{"formula": "Zr2MoAl3", "sg": "Cmcm", "xc": "r²SCAN", "average volume per atom [Å^3/atom]": 17.9}
{"formula": "Be7H4Te5", "sg": "P1", "xc": "r²SCAN+rVV10", "average volume per atom [Å^3/atom]": 17.0}
{"formula": "Os4Ru4WTi4Sc3", "sg": "Fm-3m", "xc": "r²SCAN", "average volume per atom [Å^3/atom]": 15.2}
{"formula": "AuBe8Ag15Ge8O32", "sg": "I-4", "xc": "HSE06", "average volume per atom [Å^3/atom]": 11.9}
{"formula": "Zr3C2As2", "sg": "R-3m", "xc": "GGA-PBEsol", "average volume per atom [Å^3/atom]": 15.4}
{"formula": "Zr5CsN6", "sg": "P-3m1", "xc": "r²SCAN+rVV10", "average volume per atom [Å^3/atom]": 13.7}
{"formula": "Nb5Te4", "sg": "I4/m", "xc": "r²SCAN+rVV10", "average volume per atom [Å^3/atom]": 21.9, "experiment": "volume 21.63 Å³/atom (diffraction)"}
{"formula": "S4O11", "sg": "P1", "xc": "HSEsol", "average volume per atom [Å^3/atom]": 16.7}
{"formula": "InMg2PSe2", "sg": "Imm2", "xc": "r²SCAN+rVV10", "average volume per atom [Å^3/atom]": 26.1}
{"formula": "ThSc7N8", "sg": "P4/mmm", "xc": "r²SCAN", "average volume per atom [Å^3/atom]": 12.3}
{"formula": "TlIn3P4", "sg": "I-42m", "xc": "r²SCAN+rVV10", "average volume per atom [Å^3/atom]": 25.9}
{"formula": "Mo3N4", "sg": "R-3m", "xc": "r²SCAN", "average volume per atom [Å^3/atom]": 9.7}
{"formula": "AlZnSiN3", "sg": "I-42d", "xc": "r²SCAN+rVV10", "average volume per atom [Å^3/atom]": 10.2}
{"formula": "Ta4WMo2As2", "sg": "I4/mmm", "xc": "r²SCAN+rVV10", "average volume per atom [Å^3/atom]": 16.6}
{"formula": "Sc3AsTe2", "sg": "C2/m", "xc": "r²SCAN", "average volume per atom [Å^3/atom]": 23.8}
{"formula": "SrSc2O4 (strontium scandate)", "sg": "Fd-3m", "xc": "GGA-PBEsol", "average volume per atom [Å^3/atom]": 13.9}
{"formula": "RhScO3", "sg": "R32", "xc": "r²SCAN", "average volume per atom [Å^3/atom]": 11.1}
{"formula": "MgZn2O3", "sg": "Cc", "xc": "r²SCAN", "average volume per atom [Å^3/atom]": 11.8}
{"formula": "WO3 (tungsten(VI) oxide)", "sg": "P212121", "xc": "r²SCAN", "average volume per atom [Å^3/atom]": 16.9, "experiment": "WO3 (P21/c): volume 13.22 Å³/atom (diffraction)"}
{"formula": "TeSeO4", "sg": "P21", "xc": "optB88-vdW", "average volume per atom [Å^3/atom]": 14.6, "experiment": "TeSeO4 (P1): volume 15.14 Å³/atom (diffraction)"}
{"formula": "Al9Ga2AuTi4", "sg": "I4/mmm", "xc": "r²SCAN", "average volume per atom [Å^3/atom]": 15.4}
{"formula": "MgSi4O9", "sg": "P-1", "xc": "HSE06", "average volume per atom [Å^3/atom]": 15.6}
{"formula": "Ti9PtO20", "sg": "I-4", "xc": "r²SCAN", "average volume per atom [Å^3/atom]": 11.5}
{"formula": "Sr2Si5N8", "sg": "Pmn21", "xc": "r²SCAN+rVV10", "average volume per atom [Å^3/atom]": 12.1}
{"formula": "CaLaCu3Si", "sg": "Cmmm", "xc": "r²SCAN", "average volume per atom [Å^3/atom]": 20.7}
{"formula": "Pd3MgB", "sg": "Pm-3m", "xc": "r²SCAN", "average volume per atom [Å^3/atom]": 14.4}
{"formula": "CdBe4Po3Te2", "sg": "Imm2", "xc": "r²SCAN", "average volume per atom [Å^3/atom]": 26.4}
{"formula": "Cs2NaGdH2F4", "sg": "P-3m1", "xc": "r²SCAN", "average volume per atom [Å^3/atom]": 19.1}
{"formula": "TiBa3O5", "sg": "P4/nmm", "xc": "r²SCAN", "average volume per atom [Å^3/atom]": 17.8}
{"formula": "GdSI", "sg": "Pmmn", "xc": "r²SCAN+rVV10", "average volume per atom [Å^3/atom]": 34.9}
{"formula": "α-LFP", "xc": "HSE06", "average volume per atom [Å^3/atom]": 10.4, "experiment": "volume 10.40 Å³/atom (293 K, diffraction)"}
{"formula": "Zr2InCuS6", "sg": "P21/m", "xc": "r²SCAN+rVV10", "average volume per atom [Å^3/atom]": 21.5}